K2GaBiO4 in P2/m, No. 10 | DFT (LDA) | CBM effective mass: 0.58 m₀
NaLiTa2S4 in P-3m1, No. 164, -1.5% biaxial strain in the (0001) plane | DD-PBE0 | calculated electronic band gap: 1.05 eV
ZnHfO3 in Pnma, No. 62 | hybrid DFT (HSE06) | calculated electronic band gap: 4.68 eV
HfTa2VC3 in R3m, No. 160 | DFT (PBEsol) | calculated electronic band gap: 0.00 eV
CsHF in C2/m, No. 12, at 3 GPa | DFT (r2SCAN) (remark: without LO-TO splitting) | highest-frequency Γ mode without LO–TO splitting: 4161 1/cm
Li3TlI4 in Cmmm, No. 65 | DFT (r2SCAN) | average high-frequency dielectric constant: 4.228 | directionally averaged long-wavelength refractive index: 2.056
La2PtS in R-3m, No. 166, on the lattice of La2PtSe | PET-OMat-S (machine-learned potential) | wavenumber of the lowest-lying optical phonon at the Brillouin zone centre (negative if imaginary): 54.64 1/cm
LaCu4In in F-43m, No. 216, +2% biaxial strain in the (001) plane, other dimensions held | r²SCAN+D3(BJ) | elastic strain energy: 8.965 meV per atom | average in-plane stress (tensile positive): 4.199 GPa
ZrScRh10 in C2/m, No. 12, -0.75% uniaxial strain along [100] | hybrid DFT (HSE06) | volume: 14.4 Å³/atom
zinc-blende AlN, -1.5% uniaxial strain along [111] | QSGW | calculated minimum direct energy gap: 6.818 eV; vs measured: AlN (F-43m): smallest direct gap = 5.93 eV (film, spectroscopic ellipsometry)
LuAlO3 in P21/m | DFT (LDA) | calculated electronic band gap: 4.06 eV
Ag3AlGa2Se6 in P31m, No. 157 | HISS | calculated electronic band gap: 1.47 eV
MgCdPt2In2 in P-4m2 | hybrid DFT (HSE06) | bulk modulus K: 92 GPa
MnCr2Te4 in P-1, No. 2 | DFT (r2SCAN) | magnetic moment per atom: 0.00 μB per atom
Fe2PtPd in P4/mmm | DFT (PBEsol) | E_f: -0.12 eV/atom
wolframite-type GaTaO4 in P2/c, +0.5% uniaxial strain along [100] | hybrid DFT (HSE06) | calculated electronic band gap: 5.18 eV; vs measured: unstrained GaTaO4 (P2/c): band gap = 4.61 eV (powder, diffuse reflectance)